First-principles data

When Sb4STe5 (space group Pm, no. 6) (under uniaxial strain of +3% in the [001] direction) is calculated with PET-OMat-S+D3(BJ) (machine-learned potential), the V/N is 30.9 A^3/atom. We ran PET-OMAD-S (machine-learned potential) on Hg3ZnTe4 (space group P-4m2) and found that its V/N is 32.9 A^3/atom. We ran GFN1-xTB (tight binding) on InAlAs2 (space group P-3m1, no. 164) (at 3 gigapascals) and found that its V/N is 20.4 A^3/atom. When Cs2HF (space group R-3m, no. 166) (under uniaxial strain of +1.2% in the [0001] direction) is calculated with LDA, the V/N is 27.2 A^3/atom. When Mo2HfSi6 (space group C222, no. 21) is calculated with PBEsol, the V/N is 14.1 A^3/atom. When MgAg6 (space group I4/mmm) (-0.5% uniaxial strain along [100]) is calculated with PBEsol, the V/N is 16.9 A^3/atom. When VWN2 (space group P3m1, no. 156) is calculated with PW91, the V/N is 11.5 A^3/atom. When Li3AgH8N4 (space group I-4, no. 82) is calculated with PET-MAD-S 1.6 (machine-learned potential), the V/N is 8.7 A^3/atom. When MoW2TaS8 (space group P-6m2, no. 187) ((0001) biaxial strain, ε = -1%) is calculated with PBE+D3(BJ), the V/N is 17.4 A^3/atom. When AlAgMn2 (space group P4/mmm, no. 123) (non-spin-polarized) is calculated with PBEsol, the V/N is 12.8 A^3/atom. We ran PBE on AlGaIn2As4 (space group Pm, no. 6) and found that its V/N is 26.5 A^3/atom. When MoWN2 (space group P3m1, no. 156) (under uniaxial strain of -0.5% in the [11-20] direction) is calculated with PBE, the V/N is 11.9 A^3/atom. When nantokite (copper(I) chloride) (relaxed from R3m) is calculated with RPBE, the V/N is 21.4 A^3/atom. When CuCl (F-43m) is measured, the volume is 19.90 Å³/atom (diffraction). When beta-Hg3K2Ge2S8 (under uniaxial strain of +1.5% in the [100] direction) is calculated with CHGNet 0.3.0 (machine-learned potential), the V/N is 28.0 A^3/atom. Experiment gives unstrained Hg3K2Ge2S8 (C2) a volume of 25.76 Å³/atom (293 K, diffraction). When SnGeS2Te2 (space group Pm, no. 6) is calculated with PBE+D3 (remark: doubtful: this method may have relaxed the cell to another structure than the given one), the V/N is 27.9 A^3/atom. When LiNaSiH6 (space group F-43m, no. 216) (under uniaxial strain of +0.5% in the [111] direction) is calculated with PET-OMAD-S (machine-learned potential), the V/N is 9.6 A^3/atom. When manganese chromite (MnCr2O4) (space group Fd-3m, no. 227) is calculated with PET-OMat-S (machine-learned potential), the V/N is 11.4 A^3/atom. When MnCr2O4 (Fd-3m) is measured, the volume is 10.72 Å³/atom (diffraction). We ran PBEsol on CuCo4 (space group Cm, no. 8) (under uniaxial strain of -2% in the [100] direction) and found that its V/N is 10.5 A^3/atom. When bcc ruthenium is calculated with rev-vdW-DF2, the V/N is 13.9 A^3/atom. As measured, Ru (P63/mmc) has a volume of 13.57 Å³/atom (diffraction). When cryolite-type ScNa3Cl6 ((001) biaxial strain, ε = -0.8%) is calculated with PBE, the V/N is 24.4 A^3/atom. When PbSb2O6-type SrSb2O6 (space group P-31m) is calculated with LAK, the V/N is 14.6 A^3/atom. Experimentally, SrSb2O6 (P-31m) has a volume of 14.35 Å³/atom (294 K, diffraction). We ran LDA on ZrTiS4 (space group P-3m1, no. 164) ((0001) biaxial strain, ε = -1.2%) and found that its V/N is 18.6 A^3/atom. We ran PBEsol on InScN2 (space group C2/m, no. 12) ((001) biaxial strain, ε = +1%) and found that its V/N is 12.1 A^3/atom. When magnesium germanium nitride (MgGeN2) (space group P3m1, no. 156) ((0001) biaxial strain, ε = -0.5%) is calculated with PBE+D3(BJ), the V/N is 12.0 A^3/atom.